{"formula": "NbSSe", "case": "Br substituting for Se in a sheet, 8.33% Br", "xc": "PBEsol", "vertical height h between the lowest and highest atoms [Å]": 3.290, "average of the 3 shortest interatomic distances from the doping site [Å]": 2.684, "areal strain based on area per atom [%]": 0.011}
{"formula": "CdZn2SeTe2", "sg": "P3m1", "case": "(11-20) surface, 4.3 Å film", "xc": "HSE06", "calculated smallest direct gap [eV]": 3.141}
{"formula": "Si2Ta", "case": "(001)-oriented film, ca. 8 Å thick", "xc": "PBEsol", "remark": "doubtful", "DOS at EF [states/eV per atom]": 0.400}
{"formula": "CdMgO4Zn2", "sg": "P3m1", "case": "neutral V_O (next to 4 Zn), relative to the pure elements, supercell of 32 atoms", "xc": "SevenNet-l3i5 (machine-learned potential)", "E_form [eV]": 4.1}
{"formula": "HfNTi", "sg": "Cmmm", "case": "neutral V_N (next to 2 Hf and 4 Ti), 24-atom supercell", "xc": "PBEsol", "average outward displacement of the defect's nearest neighbors [Å]": 0.043, "max. displacement of host atoms [Å]": 0.093}
{"formula": "CuPt-ordered InAlP2", "sg": "R3m", "case": "(11-20) surface, 8.1 Å film", "xc": "HSE06@PBE", "calculated band-gap energy [eV]": 2.2, "measured": "Al0.5In0.5P (alloy, F-43m): smallest direct gap 2.61 eV (film, 6e+17 carriers per cm³, p-type cladding layer in laser structure, photoreflectance)"}
{"formula": "HfTa2Te8Zr", "sg": "P2/m", "case": "Nb_Ta (site 2 of 2), 1 of 4 replaced", "xc": "r2SCAN+D3(BJ)", "substitutional energy [eV]": -0.4}
{"formula": "CdCl2", "sg": "R-3m", "case": "sheet, 3 layers", "xc": "LAK", "IP [eV]": 8.5}
{"formula": "BiSbSeTe2", "sg": "R3m", "xc": "PBE+D3(BJ)", "a [Å]": 4.244, "c-axis length [Å]": 29.51, "density ρ [g cm⁻³]": 7.196, "nearest-neighbor distance averaged over all atoms [Å]": 3.018, "mean interlayer spacing ⟨d⟩ [Å]": 9.836}
{"formula": "(11-20)-oriented Al4As2PSb surface", "sg": "R3m", "case": "film 4.1 angstroms in thickness", "xc": "AM05", "calculated band-gap energy [eV]": 1.9}
{"formula": "Ni3Pd2", "sg": "C2/m", "xc": "MEAM (force field)", "remark": "without LO-TO splitting", "highest Γ-point phonon frequency [cm⁻¹]": 243}
{"formula": "MgS3Te3Zn5", "sg": "Pm", "case": "Cu_Zn (site 2 of 5), 1 of 10 replaced", "xc": "PBEsol", "remark": "doubtful", "net spin magnetization integrated over the cell [μ_B]": 0.278, "largest local magnetic moment (spin contribution) [μ_B]": 0.050}
{"formula": "HfSe6SnZr", "case": "neutral Hf_Zr in a sheet, relative to the pure elements, supercell of 36 atoms", "xc": "SevenNet-0 (machine-learned potential)", "E_form [eV]": 0.0}
{"formula": "(100)-oriented Co2ScSi2 surface", "sg": "I4/mmm", "case": "film 3.7 angstroms in thickness", "xc": "LDA", "remark": "doubtful: it includes the strain energy of another functional's geometry", "surface energy σ [J m⁻²]": 2.5}
{"formula": "TlAlSe2", "sg": "I4/mcm", "xc": "rev-vdW-DF2", "maximum phonon frequency at Γ (simulation cell) [cm⁻¹]": 385.9}
{"formula": "(010)-oriented AuPdSn8 surface", "sg": "C222", "case": "film 11.6 angstroms in thickness", "xc": "PBEsol", "surface energy σ [J m⁻²]": 0.4}
{"formula": "N8Si3Zr3", "sg": "R-3m", "xc": "PBE", "atomic volume [Å^3/atom]": 11}
{"formula": "(100)-oriented BrPbS2Sb surface", "sg": "C2/m", "case": "film 20.5 angstroms in thickness", "xc": "PBE", "IP [eV]": 5.0}
{"formula": "O2Si", "sg": "I-4", "xc": "PBE", "formation energy from the elements [eV atom⁻¹]": -2.8, "measured": "O2Si (crII): formation enthalpy -910.7 kJ/mol, or -3.1463 eV/atom (298.15 K)"}
{"formula": "(0001)-oriented ordered Si0.5Ge0.5 surface", "sg": "R-3m", "case": "H-terminated 12.8 Å slab", "xc": "PBEsol", "IP [eV]": 4.6}
{"formula": "TiW4", "sg": "R-3m", "xc": "PET-OMat-S (machine-learned potential)", "formation energy from the elements [eV atom⁻¹]": -0.1}
{"formula": "(110)-oriented ordered Sc0.5Al0.5N surface", "sg": "P4/mmm", "case": "film 6.5 angstroms in thickness", "xc": "LDA", "remark": "doubtful: it includes the strain energy of another functional's geometry", "surface energy σ [J m⁻²]": 1.5}
{"formula": "(001)-oriented As2Zr surface", "sg": "Pnma", "case": "film 9.0 angstroms in thickness", "xc": "PBE", "work function φ [eV]": 4.2}
{"formula": "Li3NbS2Te2", "sg": "Cmm2", "xc": "PET-OMAD-S (machine-learned potential)", "formation energy from the elements [eV atom⁻¹]": -0.9}
{"formula": "MoSeTe", "sg": "P63mc", "case": "two-dimensional (2D) nanosheet, 2L", "xc": "HSE06@PBE", "remark": "doubtful", "electron affinity χ [eV]": 4.4}
{"formula": "(11-20)-oriented ferroelectric LiNbO3 surface", "sg": "R3c", "case": "film 5.1 angstroms in thickness", "xc": "PBEsol", "electron affinity χ [eV]": 2.8, "measured": "LiNbO3 (R3c): electron affinity 1.5 eV"}
{"formula": "ordered Mg0.75Zn0.25O", "sg": "Pm-3m", "case": "In_Mg, 1 of 12 replaced", "xc": "PW91", "calculated width of the largest electronic gap close to EF [eV]": 1.786, "calculated ε(lowest unoccupied) − ε(highest occupied) [eV]": 0.000}
{"formula": "Pb2HfZrS6", "sg": "Pmc21", "xc": "PET-OMAD-S+D3(BJ) (machine-learned potential)", "formation energy from the elements [eV atom⁻¹]": -1.3}
{"formula": "Mo4V", "sg": "Fmmm", "xc": "MACE-MPA-0 (machine-learned potential)", "formation energy from the elements [eV atom⁻¹]": -0.1}
{"formula": "ordered WSe0.25Te1.75", "sg": "Pm", "case": "two-dimensional (2D) nanosheet, 1L", "xc": "PET-MAD-S 1.6 (machine-learned potential)", "remark": "doubtful: it includes the strain energy of another functional's geometry", "formation energy from the elements [eV atom⁻¹]": -0.1}
{"formula": "S3Sb2", "sg": "Pnma", "case": "two-dimensional (2D) nanosheet, 1L", "xc": "LDA", "calculated band-gap energy [eV]": 1.0, "measured": "bulk S3Sb2 (orthorhombic stibnite, Pnma): band gap 1.7 eV (single crystal, optical absorption)"}
{"formula": "(110)-oriented Fe2ScTa surface", "sg": "Fm-3m", "case": "film 6.4 angstroms in thickness", "xc": "PBEsol", "remark": "doubtful", "work function φ [eV]": 4.3}